According to SevenNet-0 (machine-learned potential), orthorhombic Mo3Cr (Immm, #71) (+2% biaxial strain in the (001) plane) (remark: doubtful: it relaxed to a cell whose proportions differ from the given one's by over 8%; without LO-TO splitting) has an ω_max(Γ) of 237 cm^-1. As measured, Zn2SnO4 (inverse spinel, Fd-3m) has a highest zone-centre phonon of 667 cm⁻¹ (ceramic, 300 K, Raman spectroscopy). At the DFT-PBEsol level, Zn2SnO4 (Cmmm) (remark: without LO-TO splitting) shows an ω_max(Γ) of 636 cm^-1. At the DFT-r2SCAN level, monoclinic RbAgI2O6 (Pm, #6) (on the lattice of RbKI2O6) (remark: without LO-TO splitting) shows an ω_max(Γ) of 797 cm^-1. According to CHGNet 0.3.0 (machine-learned potential), hexagonal SrPt5 (P6/mmm, #191) (+2.4% biaxial strain in the (10-10) plane) (remark: without LO-TO splitting) has an ω_max(Γ) of 173 cm^-1. At the DFT-HSE06 level, tetragonal FeAuNi (I4mm, #107) (remark: without LO-TO splitting) shows an ω_max(Γ) of 234 cm^-1. According to DFT-PBEsol, hexagonal Zr3Ag2AuAl3 (P-62m, #189) (remark: without LO-TO splitting) has an ω_max(Γ) of 280 cm^-1. According to DFT-PBEsol, monoclinic InAl2GaBAs5 (Cm, #8) (remark: without LO-TO splitting) has an ω_max(Γ) of 587 cm^-1. At the PET-OMat-S (machine-learned potential) level, rhombohedral CaPtBr6 (R-3, #148) (remark: without LO-TO splitting) shows an ω_max(Γ) of 209 cm^-1. Experiment gives CO (P213) at ambient pressure a highest zone-centre phonon of 2139 cm⁻¹ (Raman scattering). According to PET-OMat-S+D3(BJ) (machine-learned potential), alpha-carbon monoxide (at 0.5 GPa) (remark: without LO-TO splitting) has an ω_max(Γ) of 2136 cm^-1. At the DFT-PBEsol level, tetragonal MgAg2GeSe4 (I-4, #82) (remark: without LO-TO splitting) shows an ω_max(Γ) of 274 cm^-1. When unstrained HgSe (F-43m) is measured, the highest zone-centre phonon is 133 cm⁻¹ (90 K, Raman scattering). According to r2SCAN+D3(BJ), orthorhombic HgSe (mercury(II) selenide) (Pnma, #62) (-2.25% biaxial strain in the (100) plane) (remark: without LO-TO splitting) has an ω_max(Γ) of 203 cm^-1. At the PET-OMat-S+D3(BJ) (machine-learned potential) level, cubic LiTiRuSb (F-43m, #216) (remark: without LO-TO splitting) shows an ω_max(Γ) of 422 cm^-1. At the DFT-PBEsol level, orthorhombic MgLaNO (Pmc21, #26) (remark: without LO-TO splitting) shows an ω_max(Γ) of 513 cm^-1. According to DFT-PBEsol, monoclinic CaP2 (P21/m, #11) (remark: without LO-TO splitting) has an ω_max(Γ) of 405 cm^-1. At the DFT-PBEsol level, cubic Cr2Ni (Fd-3m, #227) (on the lattice of Cr2Ir) (remark: without LO-TO splitting) shows an ω_max(Γ) of 293 cm^-1. At the DFT-r2SCAN level, TiPSe (Immm) (remark: without LO-TO splitting) shows an ω_max(Γ) of 370 cm^-1.